DFT results

With MACE-MPA-0 (machine-learned potential), we obtain for Zn3SeTe2 (C2221) a bulk modulus of 48 GPa.
Calculations on barium titanium sulfide (BaTiS3) (Amm2) with DFT-HSE06 (remark: doubtful: the step to a band edge, which was taken from another method's bands, may not hold here) yield a calculated band gap of 0.51 eV. In the lab, BaTiS3 (quasi-1D hexagonal, P63cm) shows a band gap of 0.35 eV (polarised infrared transmission).
With DFT-PBE, we obtain for V3Nb2C5 (I4/mmm) a density of states within about 0.2 eV of the Fermi level of 0.546 states/eV per atom.
With WC, we obtain for ordered Mg0.5Zn0.5O (P4/mmm) (+1% (001) biaxial strain) a volume of 9.7 Å³/atom.